Calculated properties

CsBa₂SnS₄Cl in P2₁/c
functional: optB88-vdW
V/N: 31.0 A^3/atom
measured: volume = 30.44 Å³/atom (153 K, diffraction)

Bi₁₂GeO₂₀ in I23
functional: vdW-DF3-opt2
V/N: 15.9 A^3/atom
measured: volume = 15.82 Å³/atom (diffraction)

YNiGe₃ in Cmmm
functional: r2SCANh
V/N: 17.7 A^3/atom

CaCl2-type calcium bromide in Pnnm
functional: r2SCAN meta-GGA
V/N: 32.9 A^3/atom
measured: volume = 32.74 Å³/atom (diffraction)

zirconium trisulfide in P2₁/m
functional: RPBE
V/N: 26.2 A^3/atom

Dy₄GaSbS₉ in Aea2
functional: SCAN
V/N: 21.7 A^3/atom
measured: volume = 21.73 Å³/atom (293 K, diffraction)

phosphoric acid in P2₁/c
functional: B3LYP
V/N: 11.6 A^3/atom
measured: volume = 8.77 Å³/atom (295 K, diffraction)

magnesium tetraboride in Pnma
functional: r2SCAN+D3
V/N: 8.8 A^3/atom
measured: volume = 9.04 Å³/atom (diffraction)

gallium(III) bromide in P2₁/c
functional: r2SCAN meta-GGA
V/N: 34.9 A^3/atom
measured: volume = 32.76 Å³/atom (diffraction)

LuAg₂ in I4/mmm
functional: vdW-DF3-opt2
V/N: 19.9 A^3/atom

half-Heusler GdPdBi
functional: PBE0
V/N: 25.3 A^3/atom

HoVO4 in I41/amd
functional: HSE06+D3
V/N: 12.8 A^3/atom
measured: volume = 12.98 Å³/atom (diffraction)

thorianite (thoria)
functional: HSE06 hybrid DFT
V/N: 14.5 A^3/atom
measured: volume = 14.63 Å³/atom (diffraction)

Ca10Ge16B6O51 in Pba2
functional: vdW-DF-cx
V/N: 11.4 A^3/atom

klockmannite CuSe in P63/mmc
functional: RPBE
V/N: 21.4 A^3/atom
measured: volume = 19.31 Å³/atom (diffraction)

NaCl-type ytterbium monoselenide
functional: vdW-DF2
V/N: 27.6 A^3/atom
measured: volume = 22.67 Å³/atom (diffraction)

ruthenium sesquisilicide in Pbcn
functional: revPBE+D3
V/N: 13.3 A^3/atom
measured: volume = 13.45 Å³/atom (diffraction)

Heusler Ru₂HfSn in Fm3̄m
functional: r2SCAN+rVV10
V/N: 16.2 A^3/atom

hexagonal perovskite Ba₅Nb₄O₁₅
functional: r2SCAN meta-GGA
V/N: 14.4 A^3/atom
measured: volume = 14.28 Å³/atom (298 K, diffraction)

EuO in Fm-3m
functional: PET-OMat (a learned potential that was trained on PBE), at its own relaxed structure and not DFT's
V/N: 16.4 A^3/atom
measured: volume = 17.01 Å³/atom (diffraction)

Ag2MoI4O14 in C2/c
functional: PBE+U
V/N: 15.7 A^3/atom
measured: volume = 14.80 Å³/atom (293 K, diffraction)

orthorhombic palladium monogermanide
functional: MS2
V/N: 15.8 A^3/atom
measured: volume = 15.75 Å³/atom (diffraction)

NaYbP₂S₆ in P1̄
functional: DFT (PBE)
V/N: 23.5 A^3/atom

La₃Se₄ in I4̄3d
functional: SCAN
V/N: 26.9 A^3/atom
measured: volume = 26.45 Å³/atom (diffraction)

CdI2-type titanium dichloride
functional: r2SCAN+D3
V/N: 21.7 A^3/atom

Pb₂V₂O₅(SeO₃)₂ in P1̄
functional: BLYP
V/N: 15.9 A^3/atom
measured: volume = 14.04 Å³/atom (293 K, diffraction)

gamma-silicon nitride
functional: r2SCAN meta-GGA
V/N: 8.2 A^3/atom
measured: Si3N4 (P63/m): volume = 10.42 Å³/atom (diffraction)

Magnéli phase tetratitanium heptoxide
functional: DFT-LDA
V/N: 10.1 A^3/atom
measured: volume = 10.60 Å³/atom (diffraction)

Tl₂TeI₆ in P2₁/c
functional: r2SCAN0
V/N: 42.3 A^3/atom
measured: volume = 40.12 Å³/atom (diffraction)

pyrite iron(II) disulfide in Pa3̄
functional: rVV10
V/N: 13.7 A^3/atom
measured: volume = 13.24 Å³/atom (diffraction)

B2 TiCo in Pm3̄m
functional: PBE0
V/N: 13.7 A^3/atom

K₂AgVS₄ in Fddd
functional: rev-vdW-DF2
V/N: 25.4 A^3/atom
measured: volume = 26.18 Å³/atom (diffraction)